DFT results

Calculations on CdZnSSe (P3m1) with LDA yield a hole effective mass (harmonic mean over directions) of 0.254 m₀. With vdW-DF2, we obtain for Si2GeO6 (C2) (remark: doubtful) a hole effective mass (harmonic mean over directions) of 3.711 m₀. With GGA-PBE, we obtain for RbLiTa2O6 (R32) a hole effective mass (harmonic mean over directions) of 1.925 m₀. With GGA-PBE, we obtain for Li2BiNbO6 (Amm2) a hole effective mass (harmonic mean over directions) of 3.275 m₀. With PBEsol+D3(BJ), we obtain for ScGaO3 (R32) (external pressure of 4 GPa) (remark: doubtful) a hole effective mass (harmonic mean over directions) of 2.416 m₀. With PBE+D3(BJ), we obtain for ZrPtS4 (P2/m) (+2% axial strain along [010] at fixed cross-section) a hole effective mass (harmonic mean over directions) of 0.532 m₀, a total energy per atom referenced to zero strain of 3.857 meV atom⁻¹ and a longitudinal stress in uniaxial tension (+) or compression (−) of 3.207 GPa. Calculations on nickel germanate (Ni2GeO4) (Fd-3m) (ε_biax = -1.6% in the (001) plane) with GGA-PBEsol yield a hole effective mass (harmonic mean over directions) of 1.657 m₀, a maximum site-projected spin moment of 1.536 Bohr magnetons, a total energy per atom referenced to zero strain of 5.144 meV atom⁻¹ and a mean in-plane stress (negative in compression) of -5.079 GPa. Measurements on unstrained Ni2GeO4 (spinel, Fd-3m) find an ordered moment of 2.2 μB (for Ni, neutron diffraction). With GGA-PBEsol, we obtain for In3Ga2AlN6 (P3m1) (remark: doubtful: the gap is so narrow that the bands may be inverted) a hole effective mass (harmonic mean over directions) of 0.245 m₀. Calculations on RbLiF2 (C2/c) with GGA-PBEsol (remark: doubtful) yield a hole effective mass (harmonic mean over directions) of 6.373 m₀. With LDA, we obtain for CSi5N8 (I-4) (-0.5% uniaxial strain along [001]) (remark: doubtful) a hole effective mass (harmonic mean over directions) of 1.450 m₀. With GGA-PBEsol, we obtain for Ca2SbBr (P-6m2) a hole effective mass (harmonic mean over directions) of 0.714 m₀. Calculations on silica (SiO2) (Pna2_1) (+3% equibiaxial strain in (001), other strain components zero) with vdW-DF2 yield a hole effective mass (harmonic mean over directions) of 2.598 m₀, a total energy per atom referenced to zero strain of 5.694 meV atom⁻¹ and a mean in-plane stress (negative in compression) of 2.072 GPa. Calculations on BaPbSn2O6 (P4/mmm) (-3% uniaxial deformation along [110]) with GGA-PBE (remark: doubtful) yield a hole effective mass (harmonic mean over directions) of 1.422 m₀. With r²SCAN, we obtain for InGa3Al2Sb6 (P3m1) (remark: doubtful: the gap is so narrow that the bands may be inverted) a hole effective mass (harmonic mean over directions) of 0.111 m₀. Calculations on strontium germanate (SrGeO3) (R32) (external pressure of 15 GPa) with LDA yield a hole effective mass (harmonic mean over directions) of 2.027 m₀. With r²SCAN, we obtain for NaCl-type potassium iodide (external pressure of 3 GPa) a hole effective mass (harmonic mean over directions) of 0.874 m₀ and a T_m of 1293 K. Measurements on KI (Fm-3m) at ambient pressure find a melting point of 954 K (evaluated literature value). With LDA, we obtain for ZrWO5 (I4mm) (remark: doubtful) a hole effective mass (harmonic mean over directions) of 1.538 m₀. With PBE+SOC, we obtain for an ultrathin sheet of ordered W0.5Mo0.5Se2 a hole effective mass (harmonic mean over directions) of 0.476 m₀. With r²SCAN, we obtain for RbCa4AsO3 (P-6m2) (keeping the KCa4AsO3 lattice) a hole effective mass (harmonic mean over directions) of 2.276 m₀. Calculations on Ga2AlAs3 (P3m1) (keeping the Ga2AlP3 lattice) with GGA-PBE yield a hole effective mass (harmonic mean over directions) of 0.182 m₀. Calculations on InGa3Al2N6 (Pm) (+2% uniaxial deformation along [010]) with r²SCAN (remark: doubtful) yield a hole effective mass (harmonic mean over directions) of 0.526 m₀. With PW91, we obtain for CaAl2ZrO6 (P4/mmm) a hole effective mass (harmonic mean over directions) of 0.778 m₀. With revTPSS, we obtain for Sc3GaO6 (R3) (+3% equibiaxial strain in (11-20), other strain components zero) (remark: doubtful) a hole effective mass (harmonic mean over directions) of 1.320 m₀. Calculations on BaPbTi2O6 (P4/mmm) (keeping the BaPbSn2O6 lattice) with r²SCAN (remark: doubtful) yield a hole effective mass (harmonic mean over directions) of 1.591 m₀.